According to GGA-PBEsol, tetragonal LiBF4 (space group I4_1/amd) (compare: structure) has a volume in PBEsol of 9.89 Å³ per atom and a formation energy in PBEsol of -2.944 eV per atom. In experiments on LiBF4 (P3121), the volume is 12.67 Å³/atom (200 K, diffraction). In experiments on LiBF4 (orthorhombic), the formation enthalpy is -1876 kJ/mol (298.15 K). At the GGA-PBEsol level, orthorhombic ZrGa2 (space group Cmmm) (compare: structure) shows a volume in PBEsol of 17.30 Å³ per atom and a formation energy in PBEsol of -0.628 eV per atom. In experiments on ZrGa2 (Cmmm), the volume is 17.69 Å³/atom (diffraction). According to GGA-PBEsol, cubic ScIr3B (space group Pm-3m) (compare: mixture) has a volume in PBEsol of 13.78 Å³ per atom and a formation energy in PBEsol of -0.632 eV per atom. When it is measured, the volume is 12.79 Å³/atom (diffraction). According to GGA-PBEsol, B20 PtGa (compare: structure) has a volume in PBEsol of 14.73 Å³ per atom and a formation energy in PBEsol of -0.664 eV per atom. Experiment gives PtGa (P213) a formation enthalpy of -114.6 kJ/mol (298 K, direct synthesis calorimetry). At the GGA-PBEsol level, hexagonal IrSb (space group P6_3/mmc) (compare: mixture) shows a volume in PBEsol of 19.30 Å³ per atom and a formation energy in PBEsol of -0.171 eV per atom. At the GGA-PBEsol level, rhombohedral Co2(CN2)3 (space group R-3c) (compare: elements) shows a volume in PBEsol of 9.48 Å³ per atom and a formation energy in PBEsol of 0.183 eV per atom.